DFT results

hexagonal indium monotelluride [P6₃/mmc, #194] by r2SCAN+rVV10 → cell volume per atom 35.9 Å3/atom; vs measured: InTe (Fm-3m): volume 29.22 Å³/atom (diffraction)